First-principles data

Task: estimate the DFT-PBEsol result for hexagonal AuB2 in #191.
Answer: calculated electronic band gap 0.00 eV

Task: estimate the hybrid DFT (HSE06) result for cubic Hf6PtPd in #200.
Answer: calculated electronic band gap 0.00 eV

Q: What does WC give for orthorhombic AgSb in #51?
A: The calculated electronic band gap is 0.00 eV.

Task: estimate the GLLB-SC result for tetragonal Zn2STe in #122.
Answer: calculated electronic band gap 2.34 eV
As measured, ZnS0.5Te0.5 (alloy) has a band gap of 2.36 eV.

Q: What does GW (G0W0@PBEsol) give for cubic Mg3ZnSe4 in #215?
A: The calculated electronic band gap is 3.45 eV.

Task: estimate the hybrid DFT (HSE06) result for hexagonal Cr3Sn in #194.
Answer: calculated electronic band gap 0.00 eV

Q: What does DFT (LDA) give for In3P2As in I-4m2 (remark: doubtful: the gap is so narrow that the bands may be crossed or inverted)?
A: The calculated electronic band gap is 0.03 eV.

Task: estimate the SCAN result for TaZrInAl in P4mm.
Answer: calculated electronic band gap 0.00 eV

Task: estimate the HSE06+D3 result for trigonal SnSeS in #164 (superlattice with a 4 + 4 repeat).
Answer: calculated electronic band gap 1.36 eV
In experiments on SnSeS (alloy, P-3m1), the band gap is 1.59 eV (nanostructure, diffuse reflectance).

Q: What does HISS+SOC give for an isolated sheet of lutetium oxybromide (two monolayers in the same orientation, bromine above oxygen)?
A: The calculated electronic band gap is 5.44 eV.

Task: estimate the DFT (LDA) result for HfZrCu2Ga2 in P-3m1 (1 + 1 superlattice).
Answer: calculated electronic band gap 0.00 eV

Q: What does HLE17 give for tetragonal Fe6Sc2N in #123?
A: The calculated electronic band gap is 0.00 eV.